Computed values

compound, space group, theory, remark, result, experiment
VO(PO₄), P1̄, r2SCAN+rVV10, -, calculated minimum direct band gap 2.42 eV, -
KZnBi, P6₃/mmc, r2SCAN+rVV10, -, K0 25 GPa, -
Li3SmBi2, P-3m1, r2SCAN, -, average volume per atom 23.3 Å^3/atom, "volume 22.88 Å³/atom (200 K, diffraction)"
PdAl₂S₄, P4₂/mcm, r2SCAN+rVV10, -, magnetic moment 0.00 μ_B/atom, -
SrHf3O6F2, P2/c, r2SCAN+rVV10, -, average volume per atom 14.2 Å^3/atom, -
Ir₂CuSn₄P, I4̄2m, r2SCAN, -, mass density 7.66 g cm⁻³; ΔE vs. competing phases 658 meV/atom; cohesive energy (E_coh) 3.99 eV per atom; DOS at EF 0.44 per eV per atom, -
AuCrF5, C2/c, r2SCAN+U, -, average volume per atom 13.6 Å^3/atom, -
K₂CuAuO₂, Imm2, HSE06+D3, -, average volume per atom 19.7 Å^3/atom, -
KNi₂O₄, P2₁/m, r2SCAN+rVV10, -, enthalpy of formation -1.31 eV per atom, -
LiNdTeS, R3̄m, HSE06, 4f levels left out, calculated band gap 1.62 eV, -
Tl₃Ni₂MnCl₉, R3m, r2SCAN+U+rVV10, -, magnetic moment 0.00 μ_B/atom, -
BaRu₂O₆, F222, r2SCAN+rVV10, -, max. atomic moment 0.85 μ_B; magnetisation μ0M 0.00 T; FM stabilisation energy against the most favourable competing order -221 meV per magnetic atom, -
BaCrMnAs₂, Cccm, r2SCAN, -, magnetic moment 0.00 μ_B/atom, -
K₂LiGaAs₂, Ibam, PBE, -, calculated minimum direct band gap 1.02 eV, -
TaNi3, I4/mmm, r2SCAN, -, average volume per atom 12.0 Å^3/atom, TaNi3 (Pmmn): volume 12.34 Å³/atom (diffraction)
CrTiSbO6, P42nm, r2SCAN, -, mass density 5.49 g cm⁻³; ΔE vs. competing phases 5 meV/atom; cohesive energy (E_coh) 5.49 eV per atom, -
LuHfHO3, P21, "r2SCAN, on the structure from r2SCAN, of the electrons alone", -, index of refraction computed with r²SCAN 2.089; Δn (r2SCAN) 0.064, -
TlAl₂AsO₆, P3̄, r2SCAN+rVV10, -, average volume per atom 12.1 Å^3/atom, -
Cs2ZrCl6, Fm-3m, HSEsol, -, average volume per atom 31.4 Å^3/atom, volume 31.50 Å³/atom (diffraction)
RbAgO₂, Cmcm, r2SCAN+rVV10, -, enthalpy of formation -0.78 eV per atom, -
Mg₂CoH₅, P4/nmm, r2SCAN, -, calculated minimum direct band gap 1.56 eV, -
CaRuGe₄, I4/mcm, r2SCAN, -, enthalpy of formation -0.30 eV per atom, -
La2InSn2, Pbam, r2SCAN, -, average volume per atom 30.9 Å^3/atom, -
K₄Re₂OCl₁₀, I4/mmm, r2SCAN, -, enthalpy of formation -1.65 eV per atom, -
La₂Cu₂O₅, I4₁/amd, a study of an altermagnet's splitting in HSE06 (with r2SCAN's k-mesh correction), from a coarse k-mesh, mean altermagnetic spin-splitting energy calculated with the HSE06 hybrid functional 0.023 eV, -
LiAgF₃, Cc, r2SCAN+rVV10, -, magnetic moment 0.00 μ_B/atom, -
Cs₃Al₂S₄Br, C2/m, PBE, -, enthalpy of formation -1.40 eV per atom, -
CoAlO₃, R3c, r2SCAN, -, average volume per atom 8.5 Å^3/atom, -
Dy₂MgGe₂, P4/mbm, r2SCAN, -, mass density 7.43 g cm⁻³; ΔE vs. competing phases -36 meV/atom; DOS at EF 0.25 per eV per atom, -
Tl₂GeTe₃, Pnma, r2SCAN+rVV10, -, average volume per atom 32.3 Å^3/atom, -
LiCaCu₂As₂, P6₃/mmc, PBE, -, magnetic moment 0.00 μ_B/atom, -
TiSCl, Pmmn, r2SCAN+rVV10, -, enthalpy of formation -1.79 eV per atom, -